According to r2SCAN+D3(BJ), SeO2 (P42/mbc) (at 3 GPa) has an a-axis length of 8.019 Å, a cell parameter along the c axis of 5.002 Å, a crystallographic density D<sub>x</sub> of 4.583 g cm⁻³, an average nearest-neighbour interatomic distance of 1.696 Å, a d<sub>min</sub>(Se–first shell) of 1.644 Å and a maximum first-shell Se–neighbour separation r<sub>max</sub> of 1.800 Å. Measurements on SeO2 (downeyite, P42/mbc) at ambient pressure find a density of 4.161 g/cm³ (X-ray). Measurements on SeO2 (selenolite, P42/mbc) at ambient pressure find a = 8.37, c = 5.06 Å.
According to PBEsol, yttrium aluminum oxide (Y<sub>3</sub>AlO<sub>6</sub>) (R3, no. 146) (under 9 GPa) has an a-axis length of 5.465 Å, a cell parameter along the c axis of 13.65 Å, a crystallographic density D<sub>x</sub> of 5.496 g cm⁻³, an average nearest-neighbour interatomic distance of 1.991 Å, a d<sub>min</sub>(Al–first shell) of 1.898 Å and a maximum first-shell Al–neighbour separation r<sub>max</sub> of 1.933 Å.
At the PBEsol level, MnPtCu<sub>2</sub> intermetallic (I4/mmm, no. 139) (parallel spins) shows an a-axis length of 3.693 Å, a cell parameter along the c axis of 7.522 Å, a crystallographic density D<sub>x</sub> of 12.21 g cm⁻³ and an average nearest-neighbour interatomic distance of 2.611 Å.
According to HSE06, WSe<sub>3</sub>O<sub>12</sub> (C2, no. 5) has an a-axis length of 9.589 Å, a cell parameter along the b axis of 7.900 Å, a cell parameter along the c axis of 4.570 Å, a crystallographic density D<sub>x</sub> of 6.672 g cm⁻³, an average nearest-neighbour interatomic distance of 1.784 Å and a lattice angle β of the conventional cell of 118.2 °.
At the r2SCAN+D3(BJ) level, Ni<sub>2</sub>Se<sub>3</sub>S (C2/m, no. 12) ((010) biaxial strain, ε = +1.5%) shows an a-axis length of 11.68 Å, a cell parameter along the b axis of 3.469 Å, a cell parameter along the c axis of 11.61 Å, a crystallographic density D<sub>x</sub> of 6.091 g cm⁻³, an average nearest-neighbour interatomic distance of 2.336 Å and a d<sub>min</sub>(Ni–first shell) of 2.256 Å.
According to rVV10, ZrVS<sub>2</sub>Se<sub>2</sub> (P-6m2, no. 187) has an a-axis length of 3.501 Å, a cell parameter along the c axis of 12.41 Å, a crystallographic density D<sub>x</sub> of 4.591 g cm⁻³ and an average nearest-neighbour interatomic distance of 2.580 Å.
According to PBEsol, MnTeS<sub>2</sub> (R-3m, no. 166) ((0001) biaxial strain, ε = -1%) has an a-axis length of 3.317 Å, a cell parameter along the c axis of 23.64 Å, a crystallographic density D<sub>x</sub> of 5.455 g cm⁻³, an average nearest-neighbour interatomic distance of 2.388 Å, a d<sub>min</sub>(S–first shell) of 2.288 Å and a maximum first-shell S–neighbour separation r<sub>max</sub> of 2.288 Å.
At the r²SCAN level, SnZn4Te5 (R-3m) shows an a-axis length of 4.130 Å, a cell parameter along the c axis of 50.79 Å, a crystallographic density D<sub>x</sub> of 6.762 g cm⁻³ and an average nearest-neighbour interatomic distance of 2.881 Å.
At the r²SCAN level, Lu4AsTe3 (Cmmm) (at 0.5 GPa) shows an a-axis length of 8.489 Å, a cell parameter along the b axis of 11.91 Å, a cell parameter along the c axis of 4.161 Å, a crystallographic density D<sub>x</sub> of 9.138 g cm⁻³, an average nearest-neighbour interatomic distance of 2.867 Å and a d<sub>min</sub>(Te–first shell) of 2.981 Å.
According to PBEsol, BaIrPb (P4/nmm) (at 4 GPa) has an a-axis length of 4.522 Å, a cell parameter along the c axis of 7.665 Å, a crystallographic density D<sub>x</sub> of 11.37 g cm⁻³ and an average nearest-neighbour interatomic distance of 2.928 Å.
At the r²SCAN level, FeIn<sub>4</sub> intermetallic (Im-3m, no. 229) shows an a-axis length of 6.180 Å, a crystallographic density D<sub>x</sub> of 7.249 g cm⁻³ and an average nearest-neighbour interatomic distance of 2.676 Å.
According to r2SCAN+D3(BJ), niobium tin selenide (NbSn<sub>2</sub>Se<sub>6</sub>) (C2/m, no. 12) (under 2 GPa) has an a-axis length of 13.47 Å, a cell parameter along the b axis of 3.668 Å, a cell parameter along the c axis of 8.931 Å, a crystallographic density D<sub>x</sub> of 6.184 g cm⁻³, an average nearest-neighbour interatomic distance of 2.627 Å and a d<sub>min</sub>(Nb–first shell) of 2.586 Å.
According to r²SCAN, CaZrTeO<sub>6</sub> (P312, no. 149) has an a-axis length of 5.375 Å, a cell parameter along the c axis of 4.938 Å, a crystallographic density D<sub>x</sub> of 4.770 g cm⁻³ and an average nearest-neighbour interatomic distance of 2.004 Å.
At the HSE06 level, In2Al4As3P3 (P3m1) (+0.75% biaxial strain in the (0001) plane) shows an a-axis length of 4.068 Å, a cell parameter along the c axis of 19.75 Å, a crystallographic density D<sub>x</sub> of 3.844 g cm⁻³, an average nearest-neighbour interatomic distance of 2.427 Å, a d<sub>min</sub>(As–first shell) of 2.442 Å and a maximum first-shell As–neighbour separation r<sub>max</sub> of 2.638 Å.
At the HSE06 level, K2NiF4-type Ba<sub>2</sub>SnO<sub>4</sub> shows an a-axis length of 4.155 Å, a cell parameter along the c axis of 13.26 Å, a crystallographic density D<sub>x</sub> of 6.636 g cm⁻³, an average nearest-neighbour interatomic distance of 2.229 Å, a d<sub>min</sub>(Sn–first shell) of 2.061 Å and a maximum first-shell Sn–neighbour separation r<sub>max</sub> of 2.078 Å. Experimentally, it has a = 4.146, c = 13.29 Å (powder X-ray diffraction). Experimentally, Ba2SnO4 (I4/mmm) has a density of 6.4 g/cm³ (nanostructure, experimental, nanocrystalline powder, hydrostatic in toluene).
According to r²SCAN, sodium uranium oxide (Na<sub>4</sub>UO<sub>5</sub>) (I4/m, no. 87) has an a-axis length of 7.488 Å, a cell parameter along the c axis of 4.633 Å, a crystallographic density D<sub>x</sub> of 5.241 g cm⁻³, an average nearest-neighbour interatomic distance of 2.175 Å, a d<sub>min</sub>(O–first shell) of 2.022 Å and a maximum first-shell O–neighbour separation r<sub>max</sub> of 2.391 Å. Experimentally, it has a = 7.557, c = 4.641 Å.